When LaPd2Ga3 (P6/mmm) is calculated with LDA (VWN), the theoretical band-gap energy is 0.00 eV. We ran optB86b-vdW on W (Im-3m) (+1% uniaxial strain along [111]) and found that its electronic density of states near the Fermi level (within about 0.2 eV) is 0.462 states/eV per atom, its average Fermi velocity is 8.185 10⁵ m/s, its Drude ħω_p (rms average over x, y and z) is 7.698 eV, its basal-plane Drude plasma energy ħω_p is 7.701 eV, its ωp ∥ c is 7.692 eV and its orientation-averaged ρλ product is 8.138 10⁻¹⁶ Ω m². In the lab, W (Im-3m) shows a product of resistivity and mean free path of 10.1 10⁻¹⁶ Ω m² (film, by Fuchs' model, Fuchs-Sondheimer fit of resistivity against thickness). In the lab, unstrained W (Im-3m) shows a plasma energy of 6.4 eV and a plasma energy of 7 eV (infrared surface-wave interferometry). We ran WC on GaNbO4 (I-4) (+2% uniaxial strain along [110], other dimensions held) (remark: doubtful: the cell's symmetry or starting geometry may have kept it from a lower structure) and found that its strain energy per atom is 13.43 meV/atom and its uniaxial stress σ (positive in tension) is -3.719 GPa. When RbAgGaF6 (C2) is calculated with PBEsol (remark: doubtful: the average over energy may be far from the value at the Fermi level itself, and can even change the other way), the electronic density of states near the Fermi level (within about 0.2 eV) is 0.625 states/eV per atom. We ran r²SCAN on NbMoN (Pmn21) and found that its room-temperature resistivity is 48.0 micro-ohm cm. We ran rVV10 on Sb2PS2 (C2/m) and found that its cell volume per atom is 24.6 Å3/atom. We ran r²SCAN on SrCuGe2 (R-3m) and found that its density ρ is 5.827 g/cm³, its mean nearest-neighbor separation is 2.665 angstrom, its lattice constant a is 4.097 angstrom, its lattice parameter c is 17.43 angstrom and its mean distance d_avg of the 6 nearest atoms from the Cu site is 2.501 angstrom. When Zr4PdZn (Cmmm) is calculated with r²SCAN, the density ρ is 7.332 g/cm³, the mean nearest-neighbor separation is 2.922 angstrom, the lattice constant a is 4.571 angstrom, the lattice parameter b is 11.58 angstrom, the lattice parameter c is 4.594 angstrom and the mean distance d_avg of the 12 nearest atoms from the Zn site is 3.031 angstrom. When KIrS2 (P-3m1) is calculated with PBEsol, the theoretical band-gap energy is 1.21 eV. When LaZrAg2Sb2 (P-3m1) is calculated with SevenNet-0 (machine-learned potential), the incompressibility is 85 GPa. When ordered Cs2Mo0.5W0.5O2S2 (C2) is calculated with mTASK (remark: doubtful), the conduction-band effective mass is 6.89 mₑ. When GaAl3NAs3 (P3m1) is calculated with PBEsol, the formation energy from the elements is -0.36 eV atom⁻¹. We ran HSE06 on Ca3AgMg2 (P4/mmm) and found that its formation energy from the elements is -0.12 eV atom⁻¹. When LaBiTiAlO6 (R3) is calculated with TPSS (remark: doubtful: it includes the strain energy of another functional's geometry), the formation energy from the elements is -2.74 eV atom⁻¹. When Pt2B (P63/mmc) is calculated with AM05, the cell volume per atom is 12.5 Å3/atom. When Ba3In4O9 (R-3) is calculated with GW (G₀W₀@HSE06), the theoretical band-gap energy is 3.40 eV. When ordered PbZnS1.5Se0.5 (R-3m) is calculated with HSE06, the formation energy from the elements is -0.52 eV atom⁻¹. When CsRb3TeHI (Imm2) is calculated with PBEsol, the cell volume per atom is 41.2 Å3/atom. We ran HSE06 on fcc Au ((111) plane strained biaxially by +3%) (remark: doubtful) and found that its strain energy per atom is 12.41 meV/atom. We ran r2SCAN+D3(BJ)-ATM on SrSiTeO6 (P-6c2) and found that its formation energy from the elements is -2.35 eV atom⁻¹. When 3R-MoTe2 (R3m) (pressurized to 3 GPa) is calculated with r2SCAN+rVV10, the theoretical Eg^dir is 1.225 eV. Experiment gives MoTe2 (P63/mmc) a smallest direct gap of 1.06 eV (roughly, as the A exciton's energy, at an unstated temperature, by spectroscopic ellipsometry, on exfoliated multilayer flakes). We ran PBEsol on Hf2ZnGa (Amm2) and found that its incompressibility is 129 GPa. When ordered SnS0.25Se0.75 (Pmmm) is calculated with PBEsol (remark: without LO-TO splitting), the highest phonon wavenumber at q = 0 (without LO–TO splitting) is 171 cm^-1. When LaSc3 (P-6m2) is calculated with r²SCAN, the formation energy from the elements is 0.07 eV atom⁻¹. When ordered Mg0.25Cd0.75S0.5Se0.5 (R3m) (pressurized to 3 GPa) is calculated with r²SCAN, the cell volume per atom is 25.1 Å3/atom. We ran PET-OMat-S (machine-learned potential) on Ca6ZrSe8 (Fm-3m) and found that its longitudinal acoustic velocity (polycrystalline average) is 4.505 km s⁻¹, its polycrystalline shear wave velocity is 2.687 km s⁻¹ and its elastic Debye temperature θD is 292.8 K. When Ru2PtNi (P4mm) is calculated with r²SCAN, the 300 K lattice-scattering resistivity in the basal plane is 12.59 micro-ohm cm, the c-axis resistivity due to electron-phonon scattering at 300 K is 18.13 micro-ohm cm, the λ is 0.565 and the average distance an electron travels between collisions at 300 K is 4.367 nm. We ran LMBJ on ordered In0.5Al0.5P0.5As0.5 (R3m) and found that its theoretical Eg^dir is 2.050 eV. When Sc2AlN3 (I4/mmm) (pressurized to 1.5 GPa) is calculated with PBEsol, the theoretical Eg^dir is 0.279 eV. When As4Se3 (R-3m) is calculated with r2SCAN+D4, the theoretical band-gap energy is 0.00 eV. We ran PBEsol on HfZr4WN6 (P3m1) and found that its cell volume per atom is 11.4 Å3/atom. When YCu2GeSi (I4mm) is calculated with PBEsol+SOC, the theoretical band-gap energy is 0.00 eV.